DFT results

DFT-r2SCAN run on Ruddlesden–Popper NaNdTiO4 (P4/nmm) (remark: 4f levels left out) finished: calculated band gap = 3.04 eV
Our DFT code (r2SCAN) run on WS2–MoS2 alloy (25% MoS2) doped with Ta to 10^16.8 cm⁻³, grown at 800 °C, anion share 1 and a hydrogen partial pressure of 10^−4 bar, with a post-growth anneal at 675 °C (remark: hydrogen from H2 or its compound with the anion, whichever gives it the lower chemical potential; an upper limit) finished: log10 of the compensating charge per cm³ = 12
DFT-r2SCAN run on LaGaGeO5 (Pbam) finished: formation energy = -2.57 eV/atom
DFT-r2SCAN run on scheelite-type YAsO4 (I41/a) finished: formation energy = -2.61 eV/atom
DFT-r2SCAN run on ZnZrSb2O8 (P2) finished: volume = 11.7 Å³/atom
r2SCAN+rVV10 run on Li2PbZnO4 (I-4), (101) face (remark: may be polar) finished: surface energy = 1.28 J/m2
VASP (PBE, initial state) run on H3CO–Si–CH2–Si–CH3 surface dimer finished: Si 2p shift of the right atom = -0.06 eV
r2SCAN+rVV10 run on ZnBeS2 (Pna21) finished: formation energy = -1.09 eV/atom
DFT-r2SCAN run on AcNi4In (Cmmm) finished: volume = 16.4 Å³/atom
the free ion's multiplets run on NpPd5Al2 (I4/mmm) finished: free f ion's effective moment at 300 K = 2.9 μB
DFT-r2SCAN run on ZnNiF6 (R-3) finished: change of the gap with temperature near 300 K at a fixed lattice, with r2SCAN's phonons = -0.855 meV/K
DFT-r2SCAN run on LaIrSi3 (I4mm) finished: density = 7.60 g/cm³, energy above competing phases = -74 meV/atom, cohesive energy = 5.91 eV/atom, states at Fermi level = 0.31 per eV per atom
VASP (LDA) run on cerium-doped {Lu12}[Al8](Al6Ga6)O48 garnet finished: lattice constant of the host = 11.805 Å, emission energy = 2.670 eV
DFT-r2SCAN run on Ru2Ir2B3 (R3m) finished: volume = 10.9 Å³/atom
DFT-r2SCAN run on Si: the Si(001) surface with 1 C, 1 O and 2 H added, and 1 Si removed, structure 3388bb finished: energy from the start = -0.50 eV
DFT-r2SCAN run on rhombohedral barium metatitanate finished: volume = 13.0 Å³/atom [lab value: volume = 12.83 Å³/atom (diffraction)]
r2SCAN-D4 run on Cd(pyrazine)(triazine)NbOF5 at +2% strain finished: binding of CO2 = 45.1 kJ/mol, binding of C2H2 = 44.6 kJ/mol, binding of Xe = 30.4 kJ/mol
r2SCAN+rVV10 run on BaLa3Te4 (Pm-3m) finished: magnetic moment = 0.00 μB/atom
Our DFT code (PBE-D3) run on SiH(NMe2)3, 200 °C finished: saddle energy on oxide = 0.16 eV, reaction energy on oxide = -0.71 eV, log10 of the exposure that coats the hole, in Pa·s = 4.85, log10 of the slower surface's coated share = -5.25
DFT-r2SCAN run on DyMgCo3Ni (R3m) (remark: 4f moments left out) finished: magnetic moment = 0.70 μB/atom
DFT-r2SCAN run on KCu5S3 (Pmma) finished: formation energy = -0.45 eV/atom
HSE06 defect energies in mass action run on 10^18.3 cm⁻³ Al-doped 4H-SiC from growth at 1700 °C and anion share 1 finished: log10 of the holes per cm³ = 17.26, log10 of the compensating charge per cm³ = 12.62, supersaturation = -0.992 eV
RPBE run on YCoGe3 (I4mm), (100) face finished: barrier to splitting gaseous H2 in RPBE = 0.27 eV, barrier to splitting adsorbed H2 in RPBE = 0.06 eV, adsorption energy of whole H2 in RPBE = -0.18 eV, energy of H2's fragments side by side in RPBE = -0.16 eV
r2SCAN+rVV10 run on Ba2Sb (P63/mmc) finished: density = 5.66 g/cm³, energy above competing phases = 125 meV/atom, cohesive energy = 3.41 eV/atom, states at Fermi level = 0.80 per eV per atom [lab value: Ba2Sb (La2Sb type, I4/mmm): density = 5.23 g/cm³ (X-ray diffraction)]
DFT-r2SCAN run on TiNbB4 (P6/mmm) finished: formation energy = -0.95 eV/atom
DFT-r2SCAN run on RhIr3Al4 (I4/mmm), interstitial H finished: binding energy of one added H atom = -1.22 eV, volume that one added H atom takes up = 4.4 Å³, change of the cell's net moment with one H atom added = 0.00 μB
DFT-PBE run on BaAgBi (P63/mmc), (10-11) face, another cut finished: surface energy = 0.61 J/m2
optB86b-vdW run on InSnF3 (P-3) finished: volume = 21.0 Å³/atom
VASP (r2SCAN) with the Fermi model run on 60 nm Ge with [Ga] = 1.5×10²⁰ cm⁻³ on a background of [As] = 1×10¹⁸ cm⁻³ (anneal: 750 °C, 40 s) finished: active dopant at the surface = 15.0 10¹⁹ cm⁻³
DFT-r2SCAN run on LiSrPd (Immm) finished: magnetic moment = 0.00 μB/atom
VASP (PBEsol with hybrid band edges) run on CuInSe2 doped to 10^17.2 cm⁻³ with lithium and prepared at a growth temperature of 600 °C, a copper share of 1 and an anion share of 1 (remark: a lower limit) finished: log10 of the solubility per cm³ = 21.50
HSE (33% exchange) defect energies with mass action run on ZnTe with 10^17 phosphorus dopant atoms per cubic centimetre, synthesized at 900 °C with the anion share set to 0.4 (remark: an upper limit) finished: log10 of the compensating charge per cm³ = 12